When monoclinic Cs2LiGaH4F2 in #12 is calculated with PET-MAD-S 1.6 (machine-learned potential), the V/N is 17 Å³ per atom.
We ran revPBE on tetragonal Pb3Zr2O7 in #139 (external pressure of 6 GPa) and found that its V/N is 15 Å³ per atom.
When hexagonal CoCu in #187 (under uniaxial strain of -0.8% in the [11-20] direction) is calculated with PBEsol (remark: doubtful), the uniaxial stress (+ tensile, − compressive) is -1.772 GPa.
When monoclinic Fe3Se4 in #12 is calculated with CHGNet 0.3.0 (machine-learned potential), the V/N is 17 Å³ per atom. Experiment gives it a volume of 17.70 Å³/atom (diffraction).
We ran MACE-MPA-0 (machine-learned potential) on monoclinic Ti2ZrMoSi4 in #6 and found that its bulk elastic modulus is 156 GPa.
When orthorhombic Fe2PtPd in #47 is calculated with MACE-MPA-0 (machine-learned potential), the lowest optical-branch frequency at the BZ center (negative for an imaginary mode) is 92.90 1/cm.
We ran PBE on tetragonal TaRu2Al in #123 and found that its density of states within about 0.2 eV of the Fermi energy is 0.240 states/eV per atom and its Fermi velocity averaged over the Fermi surface is 4.531 10⁵ m/s.
When cubic Be3ZnSe4 in #215 is calculated with PBE, the V/N is 19 Å³ per atom.
When cubic CsBi2 in #227 is calculated with PBEsol, the bulk elastic modulus is 31 GPa.
We ran PBE on a 2D sheet of NbReS4 (under an in-plane biaxial strain of +4.8%) and found that its calculated band-gap energy is 0.3 eV.
When LiPb in P4/mmm is calculated with r2SCAN, the speed of sound (longitudinal, polycrystalline) is 2.595 km s⁻¹, the polycrystalline transverse sound velocity is 1.309 km s⁻¹ and the Debye temperature from elastic constants is 155.4 K.
When monoclinic Ir2Co3Ni in #12 is calculated with PBE, the magnetic moment per atom is 0.9 μB/atom.